Relaxed structures from a DFT study of interstitial Mn in Al2O3 (R-3c)

They can include metastable forms and reference structures, such as a clean host or a free molecule. Learned potentials proposed many of the starting structures, and made any amorphous part.

A periodic cell (Al32MnO48, charge +2, net moment 3 μB), relaxed in DD-RSH-CAM with forces of up to 0.11 eV/Å left:
81
Lattice="-4.7595 -8.2436 0 -9.5189 0 0 -4.7595 -2.7479 -8.6638" pbc="T T T"
Al -9.521 -8.262 -8.439
Al -11.911 -4.114 -8.435
Al -7.129 -4.12 -8.434
Al -14.276 -8.251 -8.269
O -8.592 -9.618 -7.582
O -11.169 -8.366 -7.585
O -8.763 -6.758 -7.643
O -10.984 -5.524 -7.646
O -6.228 -5.495 -7.566
O -13.551 -4.24 -7.577
O -8.809 -4.224 -7.634
O -11.169 -2.65 -7.564
O -6.42 -2.641 -7.581
O -13.345 -9.626 -7.545
O -15.932 -8.375 -7.547
O -13.561 -6.749 -7.547
Al -11.911 -6.889 -6.753
Al -7.127 -6.889 -6.75
Al -4.762 -2.752 -6.754
Al -9.514 -2.743 -6.74
Al -9.529 -5.516 -6.576
Al -16.664 -9.625 -6.253
Al -11.901 -9.632 -6.255
Al -14.276 -5.492 -6.25
O -10.431 -6.931 -5.485
O -15.007 -9.752 -5.402
O -10.257 -9.764 -5.422
O -12.637 -8.141 -5.412
O -7.871 -8.117 -5.411
O -15.215 -6.869 -5.411
O -12.613 -5.624 -5.405
O -7.894 -5.571 -5.414
O -10.273 -4.066 -5.419
O -5.467 -4.012 -5.411
O -8.079 -2.764 -5.397
O -12.834 -2.737 -5.413
Al -9.522 -8.326 -4.605
Al -14.284 -8.248 -4.571
Al -11.967 -4.097 -4.58
Al -7.072 -4.074 -4.566
Mn -9.519 -5.497 -4.332
Al -11.965 -6.921 -4.097
Al -7.07 -6.898 -4.083
Al -9.515 -2.669 -4.058
Al -4.753 -2.747 -4.092
O -10.958 -8.231 -3.266
O -13.57 -6.982 -3.252
O -6.424 -5.371 -3.258
O -3.822 -4.125 -3.252
O -11.167 -2.878 -3.252
O -6.401 -2.854 -3.251
O -4.03 -1.243 -3.261
O -6.203 -8.258 -3.25
O -8.764 -6.929 -3.244
O -11.144 -5.423 -3.249
O -8.606 -4.064 -3.178
O -8.78 -1.231 -3.241
Al -4.761 -5.502 -2.413
Al -7.136 -1.363 -2.408
Al -2.373 -1.369 -2.41
Al -9.508 -5.478 -2.087
Al -9.523 -8.252 -1.923
Al -14.275 -8.242 -1.909
Al -11.91 -4.106 -1.913
Al -7.126 -4.105 -1.91
O -12.617 -8.354 -1.082
O -7.869 -8.344 -1.099
O -5.487 -6.754 -1.086
O -12.809 -5.5 -1.097
O -5.476 -4.246 -1.116
O -7.868 -2.629 -1.079
O -3.105 -2.619 -1.116
O -10.445 -1.377 -1.081
O -5.692 -1.369 -1.118
O -10.228 -6.771 -1.029
O -8.053 -5.471 -1.017
O -10.274 -4.237 -1.02
Al -4.762 -2.744 -0.394
Al -11.908 -6.875 -0.229
Al -7.126 -6.88 -0.228
Al -9.516 -2.732 -0.224

A periodic cell (Al32MnO48, charge +2, net moment 5 μB), relaxed in DD-RSH-CAM:
81
Lattice="-4.7595 -8.2436 0 -9.5189 0 0 -4.7595 -2.7479 -8.6638" pbc="T T T"
Al -9.521 -8.262 -8.442
Al -11.912 -4.112 -8.443
Al -7.123 -4.116 -8.443
Al -14.278 -8.244 -8.233
O -8.759 -6.753 -7.67
O -10.988 -5.527 -7.67
O -8.809 -4.209 -7.669
O -8.596 -9.612 -7.576
O -11.162 -8.362 -7.576
O -6.214 -5.488 -7.576
O -13.543 -4.238 -7.576
O -11.179 -2.639 -7.576
O -6.417 -2.639 -7.576
O -13.343 -9.623 -7.53
O -15.939 -8.365 -7.529
O -13.553 -6.745 -7.53
Al -4.759 -2.749 -6.756
Al -11.898 -6.883 -6.746
Al -7.128 -6.865 -6.746
Al -9.529 -2.743 -6.746
Al -9.519 -5.497 -6.635
Al -16.666 -9.612 -6.249
Al -11.901 -9.63 -6.249
Al -14.268 -5.494 -6.249
O -10.395 -6.896 -5.493
O -7.868 -5.56 -5.492
O -10.292 -4.041 -5.495
O -10.262 -9.761 -5.417
O -15.005 -9.741 -5.402
O -12.62 -8.129 -5.403
O -7.876 -8.108 -5.391
O -15.209 -6.868 -5.402
O -12.6 -5.618 -5.392
O -5.457 -4.011 -5.417
O -8.081 -2.77 -5.391
O -12.838 -2.724 -5.416
Al -9.527 -8.329 -4.597
Al -14.278 -8.245 -4.57
Al -11.966 -4.076 -4.596
Al -7.063 -4.088 -4.595
Mn -9.519 -5.497 -4.332
Al -11.975 -6.906 -4.068
Al -7.071 -6.918 -4.067
Al -9.51 -2.665 -4.066
Al -4.759 -2.749 -4.093
O -10.956 -8.225 -3.272
O -6.437 -5.376 -3.271
O -3.828 -4.126 -3.261
O -11.162 -2.887 -3.272
O -6.417 -2.865 -3.26
O -4.032 -1.253 -3.261
O -6.199 -8.271 -3.247
O -13.581 -6.984 -3.246
O -8.745 -6.954 -3.168
O -11.169 -5.435 -3.171
O -8.642 -4.099 -3.17
O -8.776 -1.234 -3.246
Al -4.77 -5.5 -2.414
Al -7.136 -1.364 -2.414
Al -2.371 -1.383 -2.414
Al -9.518 -5.498 -2.028
Al -9.508 -8.251 -1.917
Al -14.278 -8.245 -1.907
Al -11.909 -4.13 -1.917
Al -7.139 -4.111 -1.917
O -12.62 -8.355 -1.087
O -7.858 -8.356 -1.087
O -5.494 -6.757 -1.087
O -12.823 -5.507 -1.087
O -5.484 -4.25 -1.133
O -7.875 -2.632 -1.087
O -3.099 -2.63 -1.134
O -10.442 -1.383 -1.087
O -5.695 -1.372 -1.133
O -10.228 -6.786 -0.994
O -8.05 -5.468 -0.993
O -10.278 -4.242 -0.993
Al -4.759 -2.75 -0.43
Al -11.914 -6.878 -0.22
Al -7.125 -6.882 -0.221
Al -9.516 -2.732 -0.221

A periodic cell (Al32MnO48, charge +5, net moment 2 μB), relaxed in HSE06 with forces of up to 0.18 eV/Å left:
81
Lattice="-4.7595 -8.2436 0 -9.5189 0 0 -4.7595 -2.7479 -8.6638" pbc="T T T"
Al -9.392 -8.256 -8.52
Al -11.925 -4.124 -8.441
Al -7.12 -4.127 -8.442
Al -14.266 -8.236 -8.205
O -8.719 -6.755 -7.676
O -11.005 -5.534 -7.651
O -8.81 -4.184 -7.668
O -8.583 -9.606 -7.592
O -11.064 -8.212 -7.591
O -13.556 -4.238 -7.577
O -6.432 -2.598 -7.588
O -13.3 -9.6 -7.525
O -15.922 -8.398 -7.535
O -13.566 -6.732 -7.522
O -6.249 -5.477 -7.536
O -11.176 -2.678 -7.548
Al -7.109 -6.917 -6.779
Al -9.519 -2.719 -6.791
Al -4.761 -2.733 -6.787
Al -11.97 -6.772 -6.688
Al -9.502 -5.5 -6.669
Al -11.979 -9.707 -6.181
Al -16.673 -9.619 -6.248
Al -14.307 -5.463 -6.25
O -10.295 -9.693 -5.496
O -15.008 -9.769 -5.416
O -12.584 -8.119 -5.424
O -7.875 -8.087 -5.401
O -15.235 -6.847 -5.407
O -10.308 -6.793 -5.402
O -12.614 -5.613 -5.37
O -8.013 -5.519 -5.392
O -10.274 -4.177 -5.393
O -5.48 -3.98 -5.415
O -8.127 -2.809 -5.375
O -12.862 -2.71 -5.414
Al -9.507 -8.345 -4.601
Al -14.288 -8.244 -4.576
Al -12.011 -4.065 -4.593
Al -7.061 -4.076 -4.573
Mn -9.532 -5.492 -4.319
Al -7.045 -6.918 -4.071
Al -4.763 -2.758 -4.083
Al -9.548 -2.645 -4.061
Al -11.984 -6.946 -4.034
O -6.205 -8.274 -3.253
O -10.942 -8.231 -3.269
O -13.585 -6.994 -3.253
O -8.777 -6.818 -3.26
O -6.451 -5.366 -3.263
O -3.813 -4.142 -3.252
O -11.175 -2.907 -3.268
O -6.44 -2.873 -3.258
O -8.778 -1.24 -3.257
O -4.043 -1.235 -3.273
O -11.038 -5.484 -3.246
O -8.746 -4.201 -3.248
Al -4.763 -5.515 -2.446
Al -7.157 -1.377 -2.409
Al -2.375 -1.377 -2.422
Al -9.493 -5.508 -1.979
Al -14.276 -8.254 -1.897
Al -9.56 -8.3 -1.898
Al -11.897 -4.088 -1.886
Al -7.082 -4.123 -1.874
O -12.615 -8.37 -1.089
O -7.887 -8.349 -1.142
O -5.483 -6.749 -1.082
O -12.757 -5.528 -1.134
O -5.445 -4.262 -1.114
O -7.896 -2.67 -1.117
O -3.099 -2.612 -1.128
O -10.451 -1.38 -1.08
O -5.717 -1.404 -1.125
O -10.198 -6.819 -0.991
O -7.992 -5.464 -0.958
O -10.276 -4.243 -0.986
Al -4.748 -2.74 -0.434
Al -7.127 -6.954 -0.281
Al -11.879 -6.911 -0.228
Al -9.519 -2.726 -0.225

A periodic cell (Al32MnO48, charge -1, net moment 4 μB), relaxed in HSE06 with forces of up to 0.15 eV/Å left:
81
Lattice="-4.7595 -8.2436 0 -9.5189 0 0 -4.7595 -2.7479 -8.6638" pbc="T T T"
Al -9.542 -8.251 -8.406
Al -11.895 -4.111 -8.426
Al -14.264 -8.22 -8.309
Al -7.159 -4.228 -8.214
O -9.052 -4.021 -7.866
O -8.778 -6.758 -7.668
O -15.492 -5.63 -7.739
O -10.978 -5.518 -7.606
O -13.496 -4.217 -7.569
O -11.231 -2.605 -7.552
O -13.354 -9.603 -7.536
O -8.618 -9.595 -7.545
O -11.155 -8.386 -7.536
O -15.94 -8.341 -7.533
O -13.438 -6.792 -7.543
O -6.419 -2.666 -7.54
Al -11.836 -6.889 -6.69
Al -7.107 -6.796 -6.746
Al -9.392 -5.34 -6.66
Al -4.746 -2.762 -6.722
Al -9.587 -2.667 -6.726
O -7.585 -4.98 -6.488
Al -14.205 -5.526 -6.317
Al -16.7 -9.575 -6.221
Al -11.92 -9.623 -6.217
O -10.273 -9.784 -5.385
O -15.045 -9.688 -5.398
O -12.682 -8.163 -5.376
O -7.903 -8.102 -5.388
O -15.208 -6.83 -5.421
O -12.6 -5.615 -5.388
O -5.412 -4.05 -5.418
O -10.313 -3.918 -5.408
O -12.838 -2.725 -5.387
O -8.11 -2.732 -5.385
O -10.533 -7.027 -5.331
Al -7.148 -4.295 -4.88
Al -11.942 -4.1 -4.555
Al -9.528 -8.338 -4.525
Al -14.323 -8.223 -4.55
Mn -9.297 -5.581 -4.503
Al -11.932 -6.93 -4.06
Al -4.807 -2.798 -4.07
Al -7.127 -6.802 -3.992
Al -9.524 -2.722 -4.046
O -6.435 -2.893 -3.252
O -11.001 -8.277 -3.207
O -6.222 -8.236 -3.233
O -13.56 -6.991 -3.219
O -11.177 -5.419 -3.206
O -3.83 -4.132 -3.218
O -11.19 -2.86 -3.212
O -4.045 -1.312 -3.217
O -8.808 -1.249 -3.225
O -8.816 -7.068 -3.091
O -6.331 -5.432 -3.094
O -8.733 -4.057 -3.048
Al -4.72 -5.514 -2.353
Al -7.161 -1.413 -2.42
Al -2.376 -1.357 -2.337
Al -9.539 -5.525 -2.169
Al -7.143 -4.154 -2
Al -14.279 -8.251 -1.896
Al -9.535 -8.274 -1.867
Al -11.889 -4.122 -1.906
O -12.637 -8.351 -1.058
O -7.853 -8.363 -1.084
O -12.812 -5.508 -1.067
O -5.5 -4.251 -1.079
O -7.847 -2.646 -1.079
O -3.098 -2.648 -1.05
O -10.421 -1.381 -1.094
O -5.749 -1.399 -1.149
O -10.261 -6.798 -0.99
O -5.469 -6.788 -1.015
O -8.056 -5.514 -1.016
O -10.269 -4.288 -1.021
Al -4.801 -2.744 -0.42
Al -9.472 -2.75 -0.315
Al -11.919 -6.872 -0.192
Al -7.139 -6.919 -0.212

A periodic cell (Al32MnO48, charge +1, net moment 4 μB), relaxed in HSE06 with forces of up to 0.14 eV/Å left:
81
Lattice="-4.7595 -8.2436 0 -9.5189 0 0 -4.7595 -2.7479 -8.6638" pbc="T T T"
Al -9.524 -8.261 -8.431
Al -11.909 -4.111 -8.431
Al -7.123 -4.121 -8.431
Al -14.278 -8.245 -8.303
O -13.349 -9.622 -7.561
O -8.6 -9.615 -7.577
O -15.934 -8.36 -7.561
O -11.173 -8.366 -7.587
O -13.551 -6.751 -7.561
O -8.767 -6.761 -7.629
O -10.991 -5.517 -7.629
O -6.206 -5.496 -7.586
O -13.544 -4.234 -7.577
O -8.799 -4.212 -7.628
O -11.177 -2.629 -7.587
O -6.413 -2.641 -7.578
Al -11.908 -6.89 -6.742
Al -7.119 -6.87 -6.741
Al -9.531 -2.733 -6.741
Al -4.759 -2.75 -6.745
Al -9.52 -5.497 -6.535
Al -16.664 -9.615 -6.252
Al -11.898 -9.627 -6.251
Al -14.272 -5.493 -6.251
O -10.466 -6.969 -5.466
O -7.769 -5.583 -5.464
O -10.321 -3.942 -5.467
O -10.255 -9.752 -5.415
O -15.008 -9.712 -5.414
O -12.644 -8.146 -5.415
O -7.868 -8.122 -5.419
O -15.182 -6.88 -5.415
O -12.616 -5.618 -5.418
O -5.467 -4.009 -5.415
O -8.073 -2.755 -5.418
O -12.834 -2.732 -5.415
Al -9.51 -8.307 -4.576
Al -14.278 -8.245 -4.571
Al -11.957 -4.1 -4.576
Al -7.089 -4.085 -4.575
Mn -9.518 -5.497 -4.33
Al -11.948 -6.91 -4.087
Al -7.08 -6.895 -4.088
Al -9.526 -2.687 -4.087
Al -4.759 -2.75 -4.092
O -6.203 -8.262 -3.248
O -10.964 -8.239 -3.245
O -8.716 -7.054 -3.197
O -13.571 -6.985 -3.248
O -11.269 -5.411 -3.199
O -6.421 -5.378 -3.245
O -3.855 -4.115 -3.248
O -8.571 -4.025 -3.198
O -11.169 -2.873 -3.245
O -6.393 -2.848 -3.249
O -4.029 -1.283 -3.249
O -8.782 -1.242 -3.248
Al -4.766 -5.502 -2.412
Al -7.14 -1.368 -2.412
Al -2.372 -1.379 -2.412
Al -9.518 -5.498 -2.126
Al -9.506 -8.262 -1.922
Al -14.278 -8.245 -1.918
Al -11.919 -4.125 -1.922
Al -7.13 -4.104 -1.922
O -12.624 -8.353 -1.085
O -7.86 -8.366 -1.076
O -5.494 -6.761 -1.086
O -12.831 -5.499 -1.077
O -5.486 -4.244 -1.102
O -7.865 -2.629 -1.077
O -3.103 -2.634 -1.102
O -10.438 -1.38 -1.086
O -5.688 -1.372 -1.102
O -10.239 -6.783 -1.035
O -8.047 -5.478 -1.034
O -10.271 -4.233 -1.034
Al -4.759 -2.75 -0.36
Al -11.915 -6.874 -0.232
Al -7.129 -6.883 -0.232
Al -9.513 -2.734 -0.232

A periodic cell (Al32MnO48, net moment 1 μB), relaxed in DD-RSH-CAM with forces of up to 0.18 eV/Å left:
81
Lattice="-4.7595 -8.2436 0 -9.5189 0 0 -4.7595 -2.7479 -8.6638" pbc="T T T"
Al -9.525 -8.254 -8.433
Al -11.902 -4.114 -8.428
Al -7.133 -4.127 -8.426
Al -14.28 -8.253 -8.341
O -13.358 -9.632 -7.572
O -8.598 -9.617 -7.583
O -15.934 -8.358 -7.572
O -11.187 -8.38 -7.609
O -13.551 -6.758 -7.575
O -8.778 -6.758 -7.606
O -10.98 -5.514 -7.611
O -6.205 -5.499 -7.587
O -13.548 -4.235 -7.577
O -8.803 -4.236 -7.603
O -11.175 -2.628 -7.587
O -6.415 -2.645 -7.581
Al -11.914 -6.903 -6.739
Al -7.121 -6.869 -6.725
Al -4.761 -2.752 -6.737
Al -9.528 -2.744 -6.719
Al -9.537 -5.526 -6.454
Al -16.662 -9.622 -6.253
Al -11.901 -9.627 -6.253
Al -14.278 -5.495 -6.248
O -10.531 -7.038 -5.489
O -10.248 -9.76 -5.424
O -15.014 -9.71 -5.414
O -12.673 -8.164 -5.423
O -7.866 -8.131 -5.431
O -15.18 -6.885 -5.418
O -12.627 -5.621 -5.426
O -7.748 -5.597 -5.424
O -5.468 -4.009 -5.413
O -10.304 -3.915 -5.425
O -12.831 -2.743 -5.416
O -8.067 -2.75 -5.416
Al -9.515 -8.28 -4.589
Al -14.286 -8.25 -4.567
Al -11.929 -4.12 -4.571
Al -7.109 -4.092 -4.558
Mn -9.519 -5.498 -4.33
Al -11.929 -6.903 -4.106
Al -7.108 -6.875 -4.092
Al -9.521 -2.715 -4.074
Al -4.751 -2.745 -4.097
O -13.569 -6.986 -3.25
O -6.206 -8.252 -3.247
O -10.97 -8.245 -3.248
O -8.733 -7.081 -3.238
O -11.29 -5.398 -3.24
O -6.411 -5.374 -3.237
O -3.857 -4.11 -3.246
O -8.505 -3.956 -3.176
O -11.171 -2.864 -3.232
O -6.363 -2.83 -3.24
O -4.023 -1.285 -3.25
O -8.789 -1.235 -3.239
Al -4.759 -5.5 -2.416
Al -7.136 -1.368 -2.411
Al -2.376 -1.373 -2.41
Al -9.5 -5.469 -2.208
Al -9.509 -8.251 -1.945
Al -14.276 -8.243 -1.927
Al -11.917 -4.126 -1.939
Al -7.123 -4.091 -1.924
O -12.622 -8.35 -1.082
O -7.862 -8.367 -1.077
O -10.234 -6.759 -1.061
O -5.489 -6.76 -1.086
O -12.833 -5.496 -1.076
O -8.057 -5.481 -1.053
O -10.26 -4.237 -1.057
O -5.486 -4.237 -1.088
O -7.85 -2.615 -1.055
O -3.103 -2.637 -1.091
O -10.439 -1.377 -1.081
O -5.68 -1.363 -1.091
Al -4.757 -2.741 -0.322
Al -11.904 -6.868 -0.238
Al -7.134 -6.881 -0.235
Al -9.513 -2.741 -0.23

A periodic cell (Al32MnO48, charge +1), relaxed in DD-RSH-CAM:
81
Lattice="-4.7595 -8.2436 0 -9.5189 0 0 -4.7595 -2.7479 -8.6638" pbc="T T T"
Al -9.522 -8.256 -8.433
Al -11.906 -4.114 -8.433
Al -7.128 -4.121 -8.433
Al -14.278 -8.245 -8.31
O -13.348 -9.619 -7.56
O -8.594 -9.616 -7.581
O -15.933 -8.363 -7.559
O -11.169 -8.358 -7.578
O -13.554 -6.751 -7.56
O -8.775 -6.754 -7.62
O -10.981 -5.512 -7.621
O -6.215 -5.496 -7.578
O -13.547 -4.237 -7.58
O -8.8 -4.223 -7.619
O -11.172 -2.635 -7.578
O -6.414 -2.636 -7.58
Al -11.908 -6.88 -6.734
Al -7.127 -6.875 -6.734
Al -9.521 -2.737 -6.734
Al -4.759 -2.749 -6.744
Al -9.521 -5.497 -6.508
Al -16.663 -9.619 -6.252
Al -11.896 -9.624 -6.252
Al -14.276 -5.493 -6.252
O -15.006 -9.726 -5.412
O -10.251 -9.748 -5.416
O -12.633 -8.138 -5.412
O -7.867 -8.124 -5.416
O -15.195 -6.875 -5.411
O -10.447 -6.917 -5.433
O -12.618 -5.618 -5.415
O -7.823 -5.594 -5.431
O -10.285 -3.985 -5.433
O -5.473 -4.008 -5.416
O -8.071 -2.755 -5.415
O -12.832 -2.739 -5.416
Al -9.511 -8.29 -4.578
Al -14.278 -8.246 -4.568
Al -11.941 -4.108 -4.578
Al -7.103 -4.095 -4.577
Mn -9.518 -5.497 -4.331
Al -11.934 -6.899 -4.086
Al -7.096 -6.887 -4.085
Al -9.525 -2.704 -4.085
Al -4.759 -2.749 -4.095
O -3.842 -4.12 -3.252
O -6.404 -2.856 -3.251
O -4.031 -1.269 -3.251
O -6.205 -8.256 -3.247
O -10.966 -8.24 -3.249
O -13.564 -6.986 -3.247
O -8.752 -7.011 -3.23
O -11.214 -5.401 -3.232
O -6.419 -5.377 -3.248
O -8.589 -4.077 -3.231
O -11.17 -2.871 -3.248
O -8.786 -1.246 -3.247
Al -4.761 -5.502 -2.412
Al -7.141 -1.371 -2.412
Al -2.374 -1.376 -2.412
Al -9.518 -5.497 -2.154
Al -9.516 -8.258 -1.929
Al -14.278 -8.245 -1.919
Al -11.911 -4.12 -1.93
Al -7.129 -4.114 -1.929
O -12.623 -8.359 -1.083
O -7.865 -8.36 -1.085
O -5.49 -6.758 -1.083
O -12.822 -5.499 -1.085
O -5.484 -4.244 -1.103
O -7.869 -2.637 -1.085
O -3.104 -2.632 -1.104
O -10.443 -1.379 -1.082
O -5.69 -1.375 -1.103
O -10.237 -6.772 -1.044
O -8.056 -5.482 -1.042
O -10.263 -4.24 -1.043
Al -4.759 -2.75 -0.352
Al -11.91 -6.874 -0.23
Al -7.131 -6.881 -0.23
Al -9.515 -2.739 -0.23

A periodic cell (Al32MnO48, charge -2, atomic moments summing to 2.9 μB), relaxed in r2SCAN with forces of up to 0.14 eV/Å left:
81
Lattice="-4.7595 -8.2436 0 -9.5189 0 0 -4.7595 -2.7479 -8.6638" pbc="T T T"
Al -9.543 -8.251 -8.404
Al -11.888 -4.115 -8.416
Al -14.271 -8.21 -8.304
Al -7.134 -4.229 -8.271
O -9.078 -4.006 -7.86
O -15.438 -5.666 -7.755
O -8.785 -6.766 -7.665
O -13.356 -9.594 -7.552
O -8.624 -9.606 -7.551
O -10.968 -5.508 -7.584
O -13.489 -4.21 -7.567
O -6.411 -2.655 -7.558
O -11.152 -8.378 -7.533
O -15.948 -8.348 -7.53
O -13.405 -6.802 -7.544
O -11.238 -2.6 -7.549
Al -11.815 -6.872 -6.674
Al -7.128 -6.793 -6.718
Al -4.752 -2.762 -6.719
Al -9.584 -2.664 -6.727
Al -9.341 -5.325 -6.595
O -7.524 -4.957 -6.622
Al -14.205 -5.53 -6.33
Al -16.696 -9.604 -6.219
Al -11.91 -9.592 -6.231
O -10.273 -9.768 -5.383
O -15.043 -9.683 -5.398
O -12.677 -8.152 -5.373
O -7.891 -8.179 -5.384
O -15.192 -6.84 -5.423
O -12.61 -5.607 -5.384
O -5.436 -4.045 -5.43
O -10.338 -3.89 -5.397
O -12.852 -2.74 -5.383
O -8.111 -2.668 -5.427
O -10.529 -6.997 -5.316
Al -7.226 -4.274 -5.028
Al -14.315 -8.231 -4.552
Al -9.514 -8.301 -4.528
Al -11.938 -4.104 -4.547
Mn -9.115 -5.513 -4.439
Al -11.915 -6.917 -4.058
Al -9.518 -2.754 -4.052
Al -4.832 -2.802 -4.073
Al -7.13 -6.803 -4.027
O -11.007 -8.277 -3.2
O -6.222 -8.24 -3.236
O -13.554 -6.994 -3.217
O -11.198 -5.413 -3.194
O -3.847 -4.135 -3.217
O -11.203 -2.855 -3.205
O -6.444 -2.883 -3.24
O -8.81 -1.257 -3.228
O -4.057 -1.324 -3.211
O -8.812 -7.097 -3.076
O -6.341 -5.477 -3.064
O -8.794 -4.023 -2.949
Al -4.734 -5.518 -2.352
Al -7.162 -1.415 -2.416
Al -2.387 -1.359 -2.36
Al -9.567 -5.543 -2.171
Al -7.152 -4.166 -2.03
Al -14.284 -8.253 -1.904
Al -9.539 -8.287 -1.866
Al -11.9 -4.125 -1.902
O -12.644 -8.354 -1.058
O -7.846 -8.376 -1.078
O -12.823 -5.512 -1.066
O -5.505 -4.248 -1.073
O -7.834 -2.645 -1.068
O -10.423 -1.39 -1.093
O -5.751 -1.402 -1.138
O -10.274 -6.813 -0.988
O -5.469 -6.798 -1.007
O -8.068 -5.522 -1.016
O -10.293 -4.313 -1.003
O -3.106 -2.652 -1.043
Al -4.81 -2.745 -0.366
Al -9.457 -2.772 -0.335
Al -11.927 -6.872 -0.187
Al -7.146 -6.913 -0.217
